Computed values

When K$_{4}$Fe$_{3}$RuO$_{8}$ (P$\bar{4}$) is calculated with r²SCAN, the volume is 16.1 Å³ per atom.
When Li4MgBi2 (I212121) is calculated with PBE, the volume is 22.5 Å³ per atom.
When Cs$_{4}$BiSbCl$_{12}$ (P4/mmm) is calculated with r2SCAN+rVV10, the volume is 31.0 Å³ per atom.
When RaPtI$_{6}$ (R$\bar{3}$) is calculated with r2SCAN+rVV10, the volume is 41.1 Å³ per atom.
When Ta$_{3}$W$_{2}$Si$_{3}$C (P6$_{3}$/mcm) is calculated with PBE, the volume is 14.2 Å³ per atom.
We ran r²SCAN on Sc$_{3}$Ni$_{2}$AgAl$_{3}$ (P$\bar{6}$2m) and found that its volume is 16.7 Å³ per atom.
When LiHg (Fm-3m) is calculated with r²SCAN, the volume is 20.6 Å³ per atom. In the lab, LiHg (Pm-3m) shows a volume of 17.76 Å³/atom (diffraction).
When Ba$_{2}$C$_{2}$S (P4/nmm) is calculated with r²SCAN, the volume is 27.3 Å³ per atom.
We ran r2SCANh on Na$_{2}$Cd$_{4}$S$_{5}$ (I$\bar{4}$) and found that its volume is 24.8 Å³ per atom.
When Ca3CdCr8O16 (Pm) is calculated with r2SCAN+U, the volume is 10.3 Å³ per atom.
We ran PBE on ReB (P-6m2) and found that its volume is 10.7 Å³ per atom.
When KPt$_{4}$Ga$_{2}$ (I4/mcm) is calculated with r²SCAN, the volume is 18.5 Å³ per atom.
We ran HSE06 on Cs$_{2}$HfF$_{6}$ (Fm$\bar{3}$m) and found that its volume is 23.2 Å³ per atom. Measurements on Cs2HfF6 (P-3m1) find a volume of 19.65 Å³/atom (diffraction).
We ran r2SCAN+U on K$_{2}$CoI$_{2}$Br$_{2}$ (P$\bar{4}$) and found that its volume is 44.3 Å³ per atom.
When Fe$_{2}$CoPdN (P4/mmm) is calculated with r²SCAN, the volume is 11.2 Å³ per atom.
When Rb$_{2}$NdScSe$_{4}$ (R3m) is calculated with r2SCAN+rVV10, the volume is 29.9 Å³ per atom.
We ran HSE06 on LiSr$_{2}$PdH$_{5}$ (Pmmm) and found that its volume is 12.5 Å³ per atom.
When SrAcMnFeO6 (P63/mmc) is calculated with r2SCAN+U, the volume is 12.1 Å³ per atom.
We ran r2SCAN+rVV10 on Co$_{2}$P (Fm$\bar{3}$m) and found that its volume is 11.0 Å³ per atom. Experiment gives Co2P (Pnma) a volume of 10.92 Å³/atom (diffraction).
When Cs$_{5}$Ni$_{2}$Cl$_{9}$ (C2/m) is calculated with r2SCAN+U, the volume is 33.0 Å³ per atom.
We ran PBE on MnTiF$_{6}$ (R$\bar{3}$) and found that its volume is 15.8 Å³ per atom.
We ran r²SCAN on Sc5Rh2Cd5 (F-43m) (no spin) and found that its volume is 21.0 Å³ per atom.
When Pt$_{2}$SnSb (P$\bar{6}$m2) is calculated with r²SCAN, the volume is 20.5 Å³ per atom.
When Rb$_{2}$NaAu$_{3}$As$_{2}$ (R3m) is calculated with r2SCAN+rVV10, the volume is 26.7 Å³ per atom.
When KMn$_{3}$O$_{6}$ (P2$_{1}$/c) is calculated with r2SCAN+U, the volume is 14.0 Å³ per atom.
When TcRhGeAs (P2$_{1}$/m) is calculated with PBEsol, the volume is 14.9 Å³ per atom.
When C3Se2Cl4 (P21/m) is calculated with r2SCAN+D4, the volume is 21.6 Å³ per atom.
When LuSc$_{2}$Hf$_{6}$ (P6$_{3}$/mmc) is calculated with r²SCAN, the volume is 23.4 Å³ per atom.
We ran r2SCAN+rVV10 on InSnBr$_{3}$ (R3c) and found that its volume is 33.8 Å³ per atom.
When NbRuPd$_{2}$ (P4/mmm) is calculated with r²SCAN, the volume is 15.0 Å³ per atom.
When Hf$_{2}$SnO$_{6}$ (P4$_{2}$/mnm) is calculated with r²SCAN, the volume is 12.4 Å³ per atom.
When SmRhBi (Pnma) is calculated with r²SCAN, the volume is 23.1 Å³ per atom.